{"compound": "PbGeAs₂", "space_group": "Cm, monoclinic", "system": "2D sheet, layer count 2", "method": "HSEsol", "theoretical band gap [eV]": 0.50}
{"compound": "Li2TaNbO6", "space_group": "R-3", "system": "(11-20) surface, 10.3 Å film", "method": "HSE06@PBE", "theoretical band gap [eV]": 5.06}
{"compound": "HfPt2Se6", "space_group": "C2/m", "system": "sheet, 1 layer", "method": "GLLB-SC", "theoretical band gap [eV]": 1.12}
{"compound": "vacancy-ordered double perovskite cesium tin(IV) bromide", "method": "DFT (PBEsol)", "theoretical band gap [eV]": 1.26}
{"compound": "delta-Al₃Pd₂", "method": "DFT (LDA)", "theoretical band gap [eV]": 0.00}
{"compound": "trirutile cobalt(II) tantalate", "system": "(001) slab, t_film = 4.5 Å", "method": "hybrid DFT (HSE06)", "theoretical band gap [eV]": 2.68, "lab value": "CoTa2O6 (P42/mnm): optical gap = 3.22 eV (taking the gap as direct, at an unstated temperature, by diffuse reflectance, on a powder)"}
{"compound": "indium gallium aluminum antimonide (InGaAlSb₃)", "space_group": "P3m1, trigonal", "system": "(11-20) slab, t_film = 6.6 Å", "method": "DFT (LDA)", "remark": "doubtful: so small a gap may close between the k-points", "theoretical band gap [eV]": 0.06}
{"compound": "KNbS3", "space_group": "R3m", "method": "HSE06@PBE", "theoretical band gap [eV]": 1.12}
{"compound": "Ta₂O₅ (tantalum(V) oxide)", "space_group": "Pmmn, orthorhombic", "system": "(010) slab, t_film = 6.6 Å", "method": "DFT (r2SCAN)", "theoretical band gap [eV]": 2.43, "lab value": "bulk Ta2O5 (phase not stated): band gap = 3.9 eV"}
{"compound": "tantalum tungsten silicide (Ta₂WSi₆)", "system": "slab model of the (001) surface, ~13 Å thick ({0001} of the parent hexagonal lattice), outermost Ta replaced by Nb", "method": "revPBE", "theoretical band gap [eV]": 0.00}
{"compound": "magnesium zinc oxide (Mg₂ZnO₃)", "space_group": "P-3m1, trigonal", "system": "(11-20) slab, t_film = 9.0 Å", "method": "hybrid DFT (HSE06)", "theoretical band gap [eV]": 2.94}
{"compound": "ordered SnSe₁.₂₅S₀.₇₅", "space_group": "Cm, monoclinic", "system": "2D sheet, number of layers: 1", "method": "HSE06@PBE", "theoretical band gap [eV]": 1.53}
{"compound": "ordered BiSbSe₀.₅S₁.₅Te", "space_group": "Pm, monoclinic", "system": "2D sheet, number of layers: 1", "method": "HSE06@PBE", "theoretical band gap [eV]": 1.55}
{"compound": "ordered HfSi₀.₇₅Ge₀.₂₅O₄", "space_group": "P-43m, cubic", "method": "r2SCAN0", "theoretical band gap [eV]": 7.31}
{"compound": "PtS₂ (platinum(IV) sulfide)", "space_group": "P-3m1, trigonal", "system": "2D sheet, layer count 4", "method": "hybrid DFT (HSE06)", "theoretical band gap [eV]": 0.87, "lab value": "PtS2 (1T layered, P-3m1): band gap = 1.03 eV (few layers, film, 3.8 nm, 77 K, STS)"}
{"compound": "ordered Zr₀.₅Ti₀.₅Ge", "space_group": "Amm2, orthorhombic", "system": "(010) slab, t_film = 7.7 Å", "method": "DFT (r2SCAN)", "theoretical band gap [eV]": 0.00}